Simulation summary

Calculations on PtCu2Al (1 1 0) (F-43m, cubic) (t_film = 8.4 Å) with r²SCAN+SOC yield a vacuum work function of 4.92 eV. With DFT-LDA, we obtain for CdSn3Se4 (10-10) (R-3m, rhombohedral) (t_film = 6.0 Å) a conduction band minimum below the vacuum level of 4.85 eV. With hybrid DFT (HSE06), we obtain for the (010) surface of Tl5BiTe4 (C2/m) (9.0 Å film) a conduction band minimum below the vacuum level of 3.42 eV. Calculations on Sn2Pb2GeSTe4 (Imm2, orthorhombic) with DFT-LDA (remark: doubtful) yield a conduction-band effective mass of 0.13 m₀. Calculations on CdZn3S4 (R3m, rhombohedral) with hybrid DFT (HSE06) yield a computed largest eigenvalue gap in the neighborhood of the Fermi level of 2.722 eV and a computed HOMO-LUMO gap of 2.722 eV. In experiments on Cd0.25Zn0.75S (alloy, P63mc), the band gap is 3.2 eV (film, optical absorption). Calculations on a scandium dopant on a calcium site in B1 calcium oxide (doped with 12.5% scandium) with DFT (PBEsol) (remark: doubtful) yield a total magnetic moment per cell of 0.166 Bohr magnetons and a largest local magnetic moment (spin contribution) of 0.041 Bohr magnetons. Calculations on a tin dopant on a silicon site (site 1 of 2) in Nb3WSi2C6 (P3m1, trigonal) (1-in-6 replacement) with hybrid DFT (HSE06) yield a substitution energy E_sub of 1.28 eV. With MACE-MPA-0 (machine-learned potential), we obtain for Sc6Cd5Si (Cmmm, orthorhombic) a V/N of 21.5 Å3/atom. Calculations on a neutral Mg vacancy (site 2 of 2) in Mg2HfSnO6 (R3) (40-atom cell) with DFT (r2SCAN) yield a total magnetic moment per cell of 2 Bohr magnetons and a largest local magnetic moment (spin contribution) of 0.323 Bohr magnetons. Calculations on Y2AlGaO6 (P21/c, monoclinic) with MACE-MPA-0+D3(BJ) (machine-learned potential) yield a formation energy from the elements of -3.26 eV/atom. With DFT (r2SCAN), we obtain for Y substituting for Mg (12-fold site) in MgB7 (Imma) (1 in 4) a substitution energy E_sub of 1.18 eV. With HSE06+D3(BJ), we obtain for a neutral missing bismuth atom (site 1 of 3) in Bi3SbSeTe5 (Cm, monoclinic) (simulation box of 30 atoms) (remark: doubtful) a computed largest eigenvalue gap in the neighborhood of the Fermi level of 0.488 eV, a total magnetic moment per cell of 0.000 Bohr magnetons and a largest local magnetic moment (spin contribution) of 0.000 Bohr magnetons.